Computed values

Task: estimate the DFT (PBEsol) result for Re5V3 (#123).
Answer: calculated E_gap 0.00 eV

Task: estimate the HISS result for ZrCo5Al2 (R-3m) (on the lattice of VCo5Al2) (remark: doubtful: the cell isn't fully relaxed).
Answer: calculated E_gap 0.00 eV

Q: What does rVV10 give for Mo3Se2Te4 (P-6m2)?
A: The calculated E_gap is 0.36 eV.

Task: estimate the r2SCAN meta-GGA result for Ni5Pt2Fe2Mn (#123) (+1% uniaxial strain along [100]).
Answer: calculated E_gap 0.00 eV

Q: What does rev-vdW-DF2 give for AgBaP (#194)?
A: The calculated E_gap is 0.00 eV.

Task: estimate the DFT (PBEsol) result for AlCoNO (#26) (remark: not the ground state).
Answer: calculated E_gap 0.00 eV

Q: What does HSE06 hybrid DFT give for InSbSe4 (C2/m) (on the lattice of RhSbSe4)?
A: The calculated E_gap is 0.00 eV.

Q: What does DFT-LDA give for BiAl2IrO8 (#65)?
A: The calculated E_gap is 0.00 eV.

Q: What does HSE06 hybrid DFT give for MgHfPd2 (Fm-3m)?
A: The calculated E_gap is 0.00 eV.

Task: estimate the mBEEF result for beta-ZnCePO (+0.75% biaxial strain in the (10-10) plane).
Answer: calculated E_gap 0.00 eV

Task: estimate the MN12-SX result for ordered Ta0.5Nb0.5I3Br (#5).
Answer: calculated E_gap 1.05 eV

Q: What does HSE06 hybrid DFT give for Cd7SSe4Te2 (R-3m)?
A: The calculated E_gap is 0.00 eV.

Task: estimate the HSE06 hybrid DFT result for Cd5S2Se2Te (P1).
Answer: calculated E_gap 0.38 eV

Q: What does HSE06 hybrid DFT give for Ti6CrOsRu4 (Immm)?
A: The calculated E_gap is 0.00 eV.

Q: What does HSE06 hybrid DFT give for BaLa2MnS5 (I4/mcm) (spins ferromagnetic)?
A: The calculated E_gap is 1.96 eV.

Task: estimate the HSE06 hybrid DFT result for Ag2BaSiTeS2Se (#1).
Answer: calculated E_gap 1.40 eV

Task: estimate the HSE06+D3(BJ) result for Ag2TeBr6 (R-3) (R3 order with 33% unlike pairs).
Answer: calculated E_gap 0.00 eV

Q: What does HSE06 hybrid DFT give for ordered SnTiS1.5Te2.5 (#156)?
A: The calculated E_gap is 0.00 eV.

Q: What does RS-DDH give for C16H10ZnN4O2 (#2) (-1.2% uniaxial strain along [100])?
A: The calculated E_gap is 4.57 eV.

Task: estimate the DD-r²SCANH result for C3H3BrO2 (#36).
Answer: calculated E_gap 5.81 eV

Task: estimate the OFR2 result for Al7Ti (#225).
Answer: calculated E_gap 0.00 eV

Experimentally, unstrained PtNb3 (A15, Pm-3n) has a band gap of 0 eV (a metal, no gap).
Task: estimate the r²SCAN+rVV10 result for PtNb3 (#223) (on the lattice of Hf3Pt).
Answer: calculated E_gap 0.00 eV

Task: estimate the DFT-LDA result for GaIr2Ti (#139) (-3% uniaxial strain along [001], other dimensions held).
Answer: calculated E_gap 0.00 eV

Task: estimate the r2SCAN meta-GGA result for Be2Si2P3Sb (C2).
Answer: calculated E_gap 1.02 eV

Q: What does DFT-LDA give for HfZrVS6 (Cm) (spins alternating (001) planes)?
A: The calculated E_gap is 0.00 eV.

Q: What does GW (G0W0@r²SCAN) give for ordered Ag2GeS2Te0.5Se0.5 (#8) (-2% biaxial strain in the (001) plane)?
A: The calculated E_gap is 1.28 eV.

Q: What does LDA (VWN) give for antiperovskite SnCa3O (+1.5% biaxial strain in the (110) plane, other dimensions held)?
A: The calculated E_gap is 0.00 eV.

Q: What does HSE06 hybrid DFT give for AgAuCl6 (#149)?
A: The calculated E_gap is 1.23 eV.

Q: What does DFT (PBEsol) give for ordered TiSi0.75Ge0.25 (#10)?
A: The calculated E_gap is 0.00 eV.

Task: estimate the DFT-LDA result for ordered Mg0.125Cd0.875O (#8).
Answer: calculated E_gap 0.00 eV

Q: What does r2SCAN meta-GGA give for Pb2STe (Cmmm)?
A: The calculated E_gap is 0.65 eV.

In the lab, InS (orthorhombic, Pnnm) shows a band gap of 2.11 eV (single crystal, 10 K, optical absorption).
Q: What does rev-vdW-DF2 give for InS (#194)?
A: The calculated E_gap is 0.65 eV.